Simulation summary

rhombohedral Y<sub>3</sub>InN<sub>4</sub> in R-3m, rhombohedral, (0001) plane strained biaxially by +2.4% by PBE => cell length a 3.541 Å, unit-cell edge length c 32.73 Å, mass density 6.134 g/cc, mean nearest-neighbor separation 2.449 Å, shortest Y–neighbor distance in the first coordination shell 2.429 Å, longest Y–X distance (X = first-shell neighbor) 2.484 Å
trigonal SbPbPO<sub>6</sub> in P312, trigonal by PBE => electron effective mass m* 0.39 m0
zinc-blende BP in F-43m, cubic by PBE0 => calculated minimum direct energy gap 5.054 eV; vs observed: BP (F-43m): smallest direct gap 4.25 eV (film, photo- and electroreflectance)
rhombohedral ordered Sc<sub>0.8</sub>Al<sub>0.1</sub>In<sub>0.1</sub>N in R-3m, rhombohedral, under 6 GPa pressure by HSE06 => calculated energy gap 1.12 eV
trigonal Al<sub>5</sub>BN<sub>6</sub> in P3m1, trigonal by PBE0@PBE => calculated minimum direct energy gap 6.237 eV
Bi3AsSeSTe4, isolated sheet, at the lattice parameters of Bi3SbSeSTe4 by PBE0@PBE (remark: doubtful) => conduction band minimum below the vacuum level 4.12 eV
orthorhombic MgZn<sub>2</sub>O<sub>3</sub> in Cmc2<sub>1</sub>, orthorhombic by HSE06@PBE => calculated minimum direct energy gap 3.081 eV; vs observed: MgZn2O3 (alloy, P63mc): band gap 3.99 eV (film, optical transmission)
LaFe3Si2 in P6/mmm by PBEsol => spin polarisation in the vicinity of the Fermi level -62.55 %, maximum atom-resolved spin moment 1.186 μB
monoclinic W<sub>2</sub>MoGeSi<sub>5</sub> in Cm, monoclinic by PBEsol => density of electronic states g(E) within roughly 0.2 eV on either side of the Fermi level 0.096 states/eV per atom
rhombohedral ScAlO<sub>3</sub> in R3, rhombohedral by PBEsol => ΔH<sub>f</sub> -3.30 eV per atom
HfZr3CN3 in Amm2, -1.2% uniaxial strain along [001] by PBEsol => cell length a 3.234 Å, lattice constant b 6.484 Å, unit-cell edge length c 9.027 Å, mass density 8.881 g/cc, mean nearest-neighbor separation 2.248 Å, shortest N–neighbor distance in the first coordination shell 2.239 Å
cubic Sr<sub>2</sub>MgBiO<sub>6</sub> in Fm-3m, cubic by r2SCAN => density of electronic states g(E) within roughly 0.2 eV on either side of the Fermi level 0.609 states/eV per atom, G<sub>VRH</sub> 57.85 GPa, VRH-averaged elastic modulus E 149.3 GPa, elastic stiffness c11 225.7 GPa, elastic stiffness c12 65.02 GPa, elastic stiffness c44 46.33 GPa
BAs in Fm-3m by PBE => density of electronic states g(E) within roughly 0.2 eV on either side of the Fermi level 0.397 states/eV per atom, mean Fermi speed 12.22 10⁵ m/s, total energy per atom referenced to the zinc-blende (B3) structure 893.0 meV/atom
Ag3AsS3 in R3c by PBEsol => ΔH<sub>f</sub> -0.09 eV per atom; vs observed: formation enthalpy -121.4 kJ/mol (powder, 298 K, EMF with solid electrolyte)
rock-salt ZrC in Fm-3m, cubic, under 15 GPa pressure by LDA => calculated energy gap 0.00 eV
tetragonal AgGaS<sub>2</sub> in P-4m2, tetragonal by PBEsol => mass density 4.739 g/cc, mean nearest-neighbor separation 2.362 Å; vs observed: AgGaS2 (I-42d): density 4.702 g/cm³ (298 K)
MnSnSe3 in R3 by HSE06 => maximum atom-resolved spin moment 4.386 μB
rhombohedral RuCo<sub>3</sub> in R-3m, rhombohedral, (0001) plane strained biaxially by -3% by optB88-vdW => magnetic moment per atom 0.94 μB/atom
Ca4SbI5 in I4/mmm by HSE06@PBE => calculated minimum direct energy gap 2.650 eV
rhombohedral Cd<sub>2</sub>AsI in R3m, rhombohedral by LDA => mean atomic volume 31.0 Å3/atom
cubic Sr<sub>2</sub>MgWO<sub>6</sub> by HSE06@PBE => calculated energy gap 4.66 eV; vs observed: Sr2MgWO6 (phase not stated): optical gap 3.6 eV (absorption onset, approximate)
tetragonal CaCo<sub>2</sub>Ge<sub>2</sub> in I4/mmm, tetragonal by r2SCAN => calculated energy gap 0.00 eV
10H-ZnS in P63mc, +0.8% biaxial strain in the (10-10) plane by HSE06@PBE => calculated minimum direct energy gap 3.321 eV; vs observed: unstrained ZnS (sphalerite, F-43m): band gap 3.6 eV
monoclinic CdZn<sub>2</sub>O<sub>3</sub> in Cm, monoclinic, [100], [010] shear strain component = +0.75% by PBEsol => calculated energy gap 0.18 eV